Calculated properties

PET-OMat-S (machine-learned potential) run on monoclinic Ni₂AuAg [C2/m] finished: volume per atom = 14.4 Å³ per atom
PBE+D3(BJ) run on rhombohedral ordered In₀.₅Ga₀.₅Se [R3m] finished: volume per atom = 26.6 Å³ per atom
PET-OMat-S (machine-learned potential) run on hexagonal close-packed zinc finished: volume per atom = 15.1 Å³ per atom [experiment: volume 15.21 Å³/atom (diffraction)]
PET-MAD-S 1.6 (machine-learned potential) run on orthorhombic ordered Na₀.₅K₀.₅Cl [Cmcm] finished: volume per atom = 28.6 Å³ per atom
DFT-PBEsol run on monoclinic LaScO₃ (lanthanum scandate) [P2₁/m] finished: volume per atom = 15.6 Å³ per atom [experiment: LaScO3 (Pnma): volume 13.31 Å³/atom (diffraction)]
PBE+D3(BJ) run on β-lead monoxide finished: volume per atom = 19.5 Å³ per atom [experiment: volume 19.08 Å³/atom (diffraction)]
MACE-MPA-0 (machine-learned potential) run on NiAs-type CrTe [P63/mmc] finished: volume per atom = 23.3 Å³ per atom [experiment: volume 21.31 Å³/atom (diffraction)]
MACE-MPA-0 (machine-learned potential) run on Cd2As3I [C2/c] finished: volume per atom = 28.2 Å³ per atom [experiment: volume 26.35 Å³/atom (diffraction)]
DFT-PBEsol run on monoclinic Sb₂AsS₂ [C2/m] finished: volume per atom = 23.2 Å³ per atom [experiment: volume 24.04 Å³/atom (diffraction)]
Stillinger-Weber (force field) run on orthorhombic ordered CdS₀.₂Te₀.₈ [Imm2] finished: volume per atom = 31.9 Å³ per atom
PBE+D3(BJ) run on monoclinic TiTe₂ (titanium ditelluride) [C2/m] finished: volume per atom = 25.1 Å³ per atom [experiment: TiTe2 (P-3m1): volume 26.76 Å³/atom (diffraction)]
MACE-MPA-0 (machine-learned potential) run on CdInAlO4 [R3m] finished: volume per atom = 12.7 Å³ per atom
MACE-MPA-0 (machine-learned potential) run on trigonal SrPb₂MgNb₂O₉ [P-3m1] finished: volume per atom = 13.6 Å³ per atom
PW91 run on Pt2HgTe3 [P-3m1] finished: volume per atom = 25.8 Å³ per atom
SevenNet-l3i5 (machine-learned potential) run on hexagonal KRb₂Ti₃P₃Br₆ [P-62m] finished: volume per atom = 30.2 Å³ per atom
PET-OMAD-S (machine-learned potential) run on triclinic In₅GaAs₂P₄ [P1] finished: volume per atom = 25.3 Å³ per atom